Sc$_6$SeS$_3$ [No. 11] was studied in DFT-r2SCAN, where its volume equals 19.6 Å³/atom.
Sr2Pt6SiAs [R-3m] was studied in DFT-r2SCAN, where its volume equals 20.5 Å³/atom.
LaNi2RuB [P4/mmm] was studied in DFT-r2SCAN, where its volume equals 14.1 Å³/atom.
NiMn$_2$V$_3$(PO$_4$)$_6$ [No. 146] was studied in r²SCAN+U, where its volume equals 12.1 Å³/atom.
Within r²SCAN+U, monoclinic CeTaO4 [P21/c] is found to have a volume of 13.5 Å³/atom. Experiment gives it a volume of 13.36 Å³/atom (diffraction).
Within DFT-r2SCAN, Ba$_3$CuPtO$_6$ [No. 15] is found to have a volume of 15.7 Å³/atom.
Within DFT-r2SCAN, Tb$_5$Si$_3$C [No. 193] is found to have a volume of 22.4 Å³/atom.
Within DFT-r2SCAN, Ba$_2$CaAuO$_6$ [No. 225] is found to have a volume of 14.9 Å³/atom.